First-principles data

- Zr4CN2O (P2/m), on the lattice of Ti4CN2O: r2SCAN mean distance to the closest neighbouring atom 2.120 angstrom, average distance from the Zr site to its 6 nearest neighbors 2.134 angstrom
- K2N3I (P4/mbm): SevenNet-l3i5 (machine-learned potential) elastic modulus C44 4.88 GPa, ν_VRH 0.302, longitudinal sound velocity v_l (polycrystalline) 3.156 km s⁻¹, v_t (polycrystal) 1.681 km s⁻¹, Debye temperature Θ_D from the average sound velocity 191.2 K
- PbCaCl2I2 (P-1): DD-PBE0 calculated smallest valence-to-conduction band gap at the same k-point 4.808 eV
- SrCaSTe (R3m): rVV10 calculated smallest valence-to-conduction band gap at the same k-point 2.186 eV
- Ga5P2Sb3 (I-4m2): HSE06 calculated E_g 0.8 eV; vs expt.: GaP0.40Sb0.60 (alloy, zinc blende, F-43m): band gap = 1.04 eV (film, 300 K, spectroscopic ellipsometry)
- BaSr3Mg2P4 (Cm): r2SCAN average high-frequency dielectric constant 7.073, polarization-averaged long-wavelength refractive index 2.659
- LiGaS2 (lithium thiogallate) (I-42d): r2SCAN (remark: doubtful: two programs disagree under PBEsol) atomic volume 20 Å³/atom; vs expt.: LiGaS2 (Pna21): volume = 19.90 Å³/atom (diffraction)
- PtS (P42/mmc), at 6 GPa: r2SCAN (remark: without LO-TO splitting) highest optical phonon frequency at Γ 497 cm^-1
- AgLi4Cl5 (R3m): HSE06 calculated smallest valence-to-conduction band gap at the same k-point 4.212 eV
- GeSi2 (I-4m2), -3% (001) biaxial strain: PBEsol wavenumber of the lowest-lying optical phonon at the Brillouin zone centre (negative if imaginary) 84.84 cm^-1, lattice thermal conductivity at room temperature, averaged over x, y and z 63.08 W/(m·K), in-plane (⊥ c) lattice thermal conductivity at room temperature 64.71 W/(m·K), mean κ_lat of the monoisotopic crystal at room temperature 70.54 W/(m·K)
- Ta4CuAg3Al4 (P2/m): PBEsol B_0 173 GPa
- AlGa3As3Sb (R3m): r2SCAN lattice constant a 4.093 angstrom, c lattice constant 40.19 angstrom, crystallographic density D_x 4.980 g/cc, mean distance to the closest neighbouring atom 2.475 angstrom